[WC] Si2N2O (Cmc21): calculated maximum gap around the Fermi energy = 4.952 eV, calculated HOMO-LUMO energy gap ΔEHL = 4.952 eV
[DFT (r2SCAN)] HfZr3O8 (Pmm2, orthorhombic), F_{O} center (site 1 of 6), doped with 6.25% fluorine: calculated maximum gap around the Fermi energy = 3.818 eV, calculated HOMO-LUMO energy gap ΔEHL = 0.000 eV
[DFT (PBEsol)] SbPO5 (C2/c), Cl substituting for O (site 3 of 3), 1 in 20: calculated maximum gap around the Fermi energy = 2.381 eV, calculated HOMO-LUMO energy gap ΔEHL = 0.000 eV
[hybrid DFT (HSE06)] Cd6Se5Te (R3, rhombohedral), Hg_{Cd} center (site 3 of 4), sublattice concentration 1/12: calculated maximum gap around the Fermi energy = 1.462 eV, calculated HOMO-LUMO energy gap ΔEHL = 1.462 eV
[hybrid DFT (HSE06)] Sb4SSe5, S_{Se}^0 center (site 1 of 3) in a sheet, simulation box of 20 atoms: calculated maximum gap around the Fermi energy = 0.913 eV, calculated HOMO-LUMO energy gap ΔEHL = 0.913 eV
[DFT (PBE)] rhombohedral tetraaluminium tricarbide, Mg_{Al} center (site 1 of 2), sublattice concentration 1/16: calculated maximum gap around the Fermi energy = 1.359 eV, calculated HOMO-LUMO energy gap ΔEHL = 0.000 eV [measured: undoped Al4C3 (R-3m): band gap = 2.3 eV (single crystal, optical absorption)]
[GFN1-xTB (tight binding)] boron monophosphide (BP) (P6_3/mmc, hexagonal): calculated maximum gap around the Fermi energy = 0.240 eV, calculated HOMO-LUMO energy gap ΔEHL = 0.240 eV [measured: BP (F-43m): band gap = 2.0 eV (300 K)]
[DFT (LDA)] Ge3Si3N8 (P-6, hexagonal), C_{N} center (next to 3 Si), doped with 6.25% carbon: calculated maximum gap around the Fermi energy = 1.589 eV, calculated HOMO-LUMO energy gap ΔEHL = 0.122 eV